According to r2SCAN, a neutral O interstitial in WMn3O6 in R-3, No. 148 (40-atom supercell, referenced to the pure elements) (remark: not the ground state) has an energy of formation of -0.94 eV.
According to r2SCAN, the neutral Ge vacancy (site 2 of 2) in AuSr2Ge3 in Fmmm, No. 69 (24-atom host supercell) has a DOS near EF (about ±0.4 eV) of 0.300 states/eV per atom.
According to r2SCAN-L, Ga3Al2InSe5S in Cm, No. 8 (remark: doubtful: it includes the strain energy of another functional's geometry) has an alloy formation enthalpy from the Cm parent compounds InGa5Se5S and InAl5Se5S of -9.224 meV/atom.
According to HSE12, a (110) film of WIr (about 8 Å thick ({100} on the underlying cubic axes)) has a calculated electronic band gap of 0.00 eV.
According to evGW@r2SCAN, hexagonal LaBr3 in P63/m has a calculated largest gap near EF of 7.042 eV and a calculated E_LUMO − E_HOMO of 7.042 eV. In the lab, it shows a band gap of 5.3 eV.
According to r2SCAN, the (1 1 0) ZnCrZr2 surface in P4/mmm, No. 123 (d_slab = 4.6 Å) has a work function Φ of 4.22 eV.
According to HSE06, Ir at the Ge position in α-quartz germanium dioxide (1/9 substitution) has a cell parameter a of 5.026 Å, a c lattice constant of 5.907 Å, a mean dopant-site bond length (CN = 4) of 1.888 Å and a relative change in volume per atom of 1.196 %.
According to r2SCAN+D3(BJ)-ATM, the (0 1 0) NbCuO3 surface in P-1, No. 2 (d_slab = 18.0 Å) has a calculated min. direct gap of 1.271 eV. As measured, bulk NbCuO3 (C2/m) has a smallest direct gap of 2.09 eV (powder, diffuse reflectance).
According to HSE06, the (11-20) ScLuY2O6 surface in P-6m2, No. 187 (d_slab = 7.2 Å) has a calculated min. direct gap of 4.121 eV.
According to r2SCAN+rVV10, Au at the Co position in Pd3CoSi4 in Pm, No. 6 (1/4 substitution) has a ΔE_sub of 1.37 eV.
According to r2SCAN, the (1 0 0) SnLa4Se3 surface in I4/mmm, No. 139 (d_slab = 9.2 Å) (remark: doubtful) has a DOS near EF (about ±0.2 eV) of 0.353 states/eV per atom.
At the r2SCAN level, the (1 1 0) CuAuPd4 surface in P4/mmm, No. 123 (d_slab = 11.7 Å) shows a surface energy γ of 1.65 J m-2.
According to r2SCAN, the (1 1 0) AlNiCoNb surface in F-43m, No. 216 (d_slab = 8.3 Å) has a surface energy γ of 2.20 J m-2.
At the r2SCAN level, a neutral La-on-Cu antisite (next to 6 Cu and 6 La) in ZnCu8La3 in P3m1, No. 156 (36-atom host supercell) shows a mean radial displacement of the defect's first coordination shell (positive outward) of 0.162 Å and a largest host-atom relaxation distance of 0.639 Å.
At the HSE12s level, the neutral Pt vacancy in Cu2PtRh in P4/mmm, No. 123 (32-atom host supercell) shows a DOS near EF (about ±0.4 eV) of 0.778 states/eV per atom.
According to r2SCAN, Ta at the Y position in CuPt3Y2 in P6_3/mmc, No. 194 (1/12 substitution) has a ΔE_sub of 2.83 eV.